Simulation summary

W2Co3Si (P63/mmc)
functional: DFT (r2SCAN)
remark: the magnetic order is undecided
maximum local moment m_max: 0.22 Bohr magnetons
saturation magnetisation μ_0M_s: 0.13 T
absolute value of the spin polarization at EF: 18 %
lowest energy among non-FM spin configurations, referenced to FM: 3 meV per magnetic atom

Mg3O2S (Pmc21, orthorhombic)
functional: r²SCAN+rVV10
density: 2.76 g/cm3
formation energy with respect to competing phases: 75 meV/atom
E_coh: 4.88 eV atom⁻¹

HgNi6O7 (P-3m1, trigonal)
functional: r²SCAN+U
average volume per atom: 10.1 Å³ per atom

MnCoIr2 (P4/mmm, tetragonal)
functional: DFT (r2SCAN)
average volume per atom: 13.2 Å³ per atom

Ta2Bi2O (P4/nmm)
functional: r²SCAN+rVV10
calculated band gap: 0.00 eV

rutile MnF2 (P42/mnm)
functional: hybrid DFT (HSE06)
average volume per atom: 13.2 Å³ per atom
experiment: volume 13.11 Å³/atom (diffraction)

MgNiFeGaO5 (Cm, monoclinic)
functional: r²SCAN+U
shear elastic modulus: 37 GPa
modulus of elasticity in tension: 99 GPa

Cs2MgNbTe4 (I-42m, tetragonal)
functional: DFT (r2SCAN)
average volume per atom: 39.9 Å³ per atom